Simulation summary

DFT-r2SCAN run on Cs2NaTlF6 (Fm-3m), (210) face finished: surface energy σ = 0.4 J/m2
Boltzmann equation in the hybrid HSE06 run on LiCaSb (Pnma), temperature: 300 finished: average lattice thermal conductivity at 300 K from the Boltzmann transport equation (HSE06) = 3.69 W/(m·K), lowest principal lattice thermal conductivity (LTC) at 300 K from an HSE06 phonon BTE calculation = 2.77 W/(m·K), κph anisotropy ratio (max/min, 300 K, HSE06-BTE) = 1.53, avg. phonon linewidth/frequency (300 K, BTE, HSE06) = 1.76 %, off-diagonal fraction κOD/κL at 300 K from phonon Boltzmann transport at the HSE06 level = 2.98 %
DFT-r2SCAN run on Mn4N3 (P4/mmm) finished: enthalpy of formation = -0.6 eV/atom
DFT-r2SCAN run on Sc4SbTe3 (P63/mmc) finished: magnetization M = 0.0 μ_B/atom
DFT-r2SCAN run on FeNiPt2 (P4/mmm) finished: theoretical density = 15.49 g/cm^3, E_compound − E_competing phases = -25 meV atom⁻¹, atomization energy per atom = 5.47 eV/atom, density of states at the Fermi energy = 0.54 per eV per atom; vs observed: density = 15.39 g/cm³ (ferronickelplatinum)
DFT-r2SCAN run on InSb, (100) face finished: surface energy σ = 0.6 J/m2
DFT-r2SCAN run on Hf4BN2 (R-3m) finished: bulk modulus = 201 GPa
G0W0 with spin-orbit coupling run on Sr2CaTi3O9 (P4/mmm) finished: theoretical energy gap = 3.7 eV
derived from r²SCAN and from AFQMC on cohesion (with the RPA's size correction) run on Be2PN3 (Cmc21) finished: AFQMC cohesive energy per unit volume = 0.687 eV/Å³
DFT-r2SCAN run on NdSb (Fm-3m) finished: mean atomic volume = 33 A^3/atom; vs observed: volume = 31.54 Å³/atom (diffraction)
DFT-HSE06 run on cubic MnZrF6 (Fm-3m) finished: theoretical direct band gap = 5.80 eV
r²SCAN+U run on double perovskite Sr2NiMoO6 (I4/m) finished: enthalpy of formation = -2.5 eV/atom; vs observed: formation enthalpy = -2418 kJ/mol (powder, 298.15 K, drop solution calorimetry)